First-principles data

We ran r2SCAN+D3(BJ) on HfSSe in Pmn21, #31 (remark: without LO-TO splitting) and found that its ω_max(Γ) is 314 cm-1. We ran r2SCAN meta-GGA on HP3-silicon(IV) sulfide (remark: without LO-TO splitting) and found that its ω_max(Γ) is 546 cm-1. Measurements on SiS2 (bulk chain structure of edge-sharing tetrahedra, Ibam) find a highest zone-centre phonon of 630 cm⁻¹ (Raman). When FeNbV in Imma, #74 (cell parameters taken from NbMnFe) is calculated with MACE-MPA-0 (machine-learned potential) (remark: without LO-TO splitting), the ω_max(Γ) is 349 cm-1. When InPd5 in Cmmm, #65 is calculated with r2SCAN meta-GGA (remark: without LO-TO splitting), the ω_max(Γ) is 202 cm-1. We ran r2SCAN meta-GGA on Fe5Ge in P-3m1, #164 (remark: without LO-TO splitting) and found that its ω_max(Γ) is 299 cm-1. We ran r2SCAN meta-GGA on ordered Cs2Te0.5Se0.5 in P4/mmm, #123 (remark: without LO-TO splitting) and found that its ω_max(Γ) is 92 cm-1. When AuAgIn3Sn in Pmm2 (at 1.5 GPa) is calculated with HSE06 hybrid DFT (remark: without LO-TO splitting), the ω_max(Γ) is 153 cm-1. We ran r2SCAN meta-GGA on ordered Ga0.6Al0.4As in I-4m2, #119 (remark: without LO-TO splitting) and found that its ω_max(Γ) is 394 cm-1. We ran r2SCAN meta-GGA on PdPtSn in C2/m, #12 (remark: without LO-TO splitting) and found that its ω_max(Γ) is 169 cm-1. We ran HSE06+D3(BJ) on SeTa2 in P4/nmm, #129 (+3% (001) biaxial strain) (remark: without LO-TO splitting) and found that its ω_max(Γ) is 238 cm-1. We ran r2SCAN meta-GGA on RhV in P2/m, #10 (+2% (001) biaxial strain) (remark: without LO-TO splitting) and found that its ω_max(Γ) is 292 cm-1. We ran GGA-PBEsol on hcp Co in P63/mmc (-1% uniaxial strain along [1-100]) (remark: without LO-TO splitting) and found that its ω_max(Γ) is 266 cm-1. When C3MoSi2 in Imm2, #44 is calculated with GGA-PBEsol (remark: without LO-TO splitting), the ω_max(Γ) is 771 cm-1. We ran r2SCAN meta-GGA on ordered GaP0.25Sb0.75 in Amm2, #38 (remark: without LO-TO splitting) and found that its ω_max(Γ) is 315 cm-1. We ran r2SCAN meta-GGA on Cl5In2K3 in I4/mmm, #139 (cell parameters taken from K3In2Br5) (remark: without LO-TO splitting) and found that its ω_max(Γ) is 155 cm-1. When Al2Ni3Zn in P4/mmm, #123 is calculated with GGA-PBEsol (remark: without LO-TO splitting), the ω_max(Γ) is 349 cm-1.